Computed values

At the PBEsol level, NiSnSb2 (#160) shows a cell volume per atom of 27.6 Å^3/atom.
At the PBEsol level, Ti5C2N3 (#166) shows a cell volume per atom of 9.5 Å^3/atom.
At the PET-MAD-S 1.6 (machine-learned potential) level, SiSe2 (#122) shows a cell volume per atom of 26.1 Å^3/atom. When SiSe2 (Ibam) is measured, the volume is 28.25 Å³/atom (diffraction).
According to vdW-DF-C09, NbWS4 (#187) (-1.6% isotropic strain within the (0001) plane) has a cell volume per atom of 17.5 Å^3/atom.
According to PET-MAD-S 1.6 (machine-learned potential), TiZr2Ta5Si4 (#35) (uniaxial strain ε = -2% along [010]) has a cell volume per atom of 16.5 Å^3/atom.
At the r2SCAN level, bcc Ti shows a cell volume per atom of 17.2 Å^3/atom. Measurements on it find a volume of 17.68 Å³/atom (298 K, diffraction).
At the PBEsol level, SrCa2F6 (#164) (-2.4% isotropic strain within the (0001) plane) shows a cell volume per atom of 13.8 Å^3/atom.
According to GFN1-xTB (tight binding), Mo3ReS8 (Pmm2) (-2% biaxial strain in the (010) plane) (remark: doubtful: it relaxed to a cell whose proportions differ from the given one's by over 8%) has a cell volume per atom of 17.1 Å^3/atom.